DFT results

LiBiO3 (lithium bismuthate) in R-3c, biaxial ε_∥ = +1%, (0001) plane
functional: PBE
lattice parameter along the a axis: 5.507 Å
unit-cell edge length c: 14.33 Å
density: 6.988 g/cm3
nearest-neighbor distance averaged over all atoms: 1.988 Å
minimum distance from Bi to its nearest neighbors: 2.145 Å
maximum first-shell bond length around bismuth: 2.145 Å

Ta2NbPS10 in Pmm2
functional: PBEsol
remark: doubtful: the cell's symmetry or starting geometry may have kept it from a lower structure
lattice parameter along the a axis: 4.525 Å
b: 8.611 Å
unit-cell edge length c: 7.712 Å
density: 4.457 g/cm3
nearest-neighbor distance averaged over all atoms: 2.283 Å
minimum distance from Ta to its nearest neighbors: 2.236 Å

β-zirconium(IV) molybdate, uniaxially strained by +2% along [100]
functional: PBE
lattice parameter along the a axis: 11.73 Å
b: 7.980 Å
unit-cell edge length c: 7.583 Å
density: 4.592 g/cm3
nearest-neighbor distance averaged over all atoms: 1.842 Å
minimum distance from Zr to its nearest neighbors: 2.147 Å
expt.: ZrMo2O8 (C2/c): a = 11.433, b = 7.935, c = 7.46 Å (single crystal, single-crystal diffraction, on the paper's own axes); unstrained ZrMo2O8 (monoclinic, C2/c): density 4.771 g/cm³ (powder, X-ray density, X-ray diffraction)

PdNiGe2 in Pmn21, -0.75% biaxial strain in the (001) plane
functional: PBEsol
lattice parameter along the a axis: 3.483 Å
b: 5.499 Å
unit-cell edge length c: 6.038 Å
density: 8.913 g/cm3
nearest-neighbor distance averaged over all atoms: 2.403 Å
minimum distance from Ni to its nearest neighbors: 2.412 Å